- AlSbI6 in C2/m: r²SCAN+D4 average volume per atom 43.8 A^3/atom [measured: volume 43.04 Å³/atom (diffraction)]
- Y2NbSiN5 in P4/nmm, no. 129: HSE06 average volume per atom 13.1 A^3/atom
- Co2CrTaO6 in R3, no. 146: r²SCAN+U average volume per atom 10.5 A^3/atom
- ZrCuSn in F-43m: PBE average volume per atom 20.2 A^3/atom
- SrPdPb2Bi in I4mm: r2SCAN average volume per atom 29.8 A^3/atom
- PtS2Cl6 in P-1: r²SCAN+D4 average volume per atom 25.3 A^3/atom
- CsTlI4 in Cmcm: PBE average volume per atom 60.4 A^3/atom
- Nb5CoAuGa in Fmmm, no. 69: r2SCAN average volume per atom 16.7 A^3/atom